| crystal | symmetry | case | functional | volume [Å³/atom] | experimental value |
|---|---|---|---|---|---|
| CdSiO₃ | R32 | - | DFT (PBE) | 10.6 | CdSiO3 (P21/c): volume 12.62 Å³/atom (293 K, diffraction) |
| MoZr2TiSi8 | Amm2 | - | PET-OMAD-S (machine-learned potential) | 15.0 | - |
| In4AlP2Sb3 | Imm2 | +0.5% biaxial strain in the (001) plane | r2SCAN meta-GGA | 30.1 | - |
| V₂Ta₃Hf₂C₇ | R3m | (0001)-plane biaxial strain: -1.2% | MACE-MPA-0 (machine-learned potential) | 10.8 | - |
| PtWSe4 | P2/m | - | rev-vdW-DF2 | 21.6 | - |
| NbTaLi₂O₆ | C2 | uniaxial strain ∥ [010]: +1.5% | MACE-MPA-0 (machine-learned potential) | 12.8 | - |
| h-BN | - | under an applied pressure of 4.5 GPa | rev-vdW-DF2 | 8.2 | BN (P63/mmc) at ambient pressure: volume 9.04 Å³/atom (diffraction) |
| In₂AsBi | P4̄m2 | - | r2SCAN meta-GGA | 26.5 | - |
| ordered Cd₀.₈Hg₀.₂Se | P3m1 | P3m1-ordered, unlike-pair fraction 20% | MACE-MPA-0+D3(BJ) (machine-learned potential) | 29.1 | - |
| InNi₂Sb | P2₁ | under an applied pressure of 6 GPa | DFT-LDA | 15.0 | - |
| SnZnTi₆ | P6̄m2 | (112̄0)-plane biaxial strain: +1% | PET-OMAD-S (machine-learned potential) | 16.7 | - |
| B4 ZnO | - | uniaxial strain ∥ [112̄0]: -1.5% | PET-OMat-S+D3(BJ) (machine-learned potential) | 12.1 | unstrained ZnO (P63mc): volume 11.90 Å³/atom (293 K, diffraction) |
| pyrochlore-type Zr₂La₂O₇ | - | - | DFT (PBEsol) | 14.0 | volume 14.26 Å³/atom (diffraction) |
| NbKO₂S | P4mm | (001)-plane biaxial strain: +4.5% | DFT (PBE) | 19.4 | - |
| Cu₂IrReN₆ | R3̄ | - | DFT (PBEsol) | 10.1 | - |
| ordered In₀.₇₅Al₀.₂₅N | Cm | (001)-plane biaxial strain: -0.75% | TPSS | 14.4 | - |
| ordered Zr₀.₂₅Ti₀.₇₅Si₂ | C222 | - | PET-OMat-S (machine-learned potential) | 14.8 | - |
| KLiMn3O6 | C2 | at 12 GPa | DFT (PBEsol) | 10.3 | - |
| ZrSi₃O₈ | R3m | - | DFT (PBEsol) | 20.0 | - |
| Al₂CuCr₃C | Fd3̄m | - | DFT (PBE) | 11.7 | - |
| ordered Sn₀.₅Si₀.₅O₂ | P2 | - | LAK | 14.1 | - |
| FeSi-type SnRh | - | uniaxial strain ∥ [110]: -1% | r2SCAN meta-GGA | 17.1 | unstrained SnRh (P213): volume 16.90 Å³/atom (diffraction) |
| olivine MnMgGeO₄ | - | - | PBE+U | 12.0 | - |
| ordered ZnS₀.₅Te₀.₅ | P4̄m2 | - | Stillinger-Weber (force field) | 24.2 | - |
| C11b MoSi₂ | - | under an applied pressure of 16 GPa | DFT (PBEsol) | 12.4 | MoSi2 (I4/mmm) at ambient pressure: volume 13.42 Å³/atom (diffraction) |
| Ge₃HfTi₂O₉ | P4mm | - | DFT (PBE) | 13.5 | - |
| PbBrI | R3m | (0001)-plane biaxial strain: +1.2% | rev-vdW-DF2 | 39.4 | - |
| ZrHfS₂Se₂ | P3m1 | (0001)-plane biaxial strain: -1.2% | PET-MAD-S 1.6+D3(BJ) (machine-learned potential) | 23.5 | - |
| CaMg2Sb2 | P-3m1 | - | DFT (PBEsol) | 27.9 | volume 28.51 Å³/atom (diffraction) |
| FeYGeO₅ | P1 | - | PBE+U | 12.9 | - |
| CSi9 | Cm | - | DFT (PBE) | 18.0 | - |
| Zn4Ta2O9 | P-3c1 | - | DFT-LDA | 10.6 | - |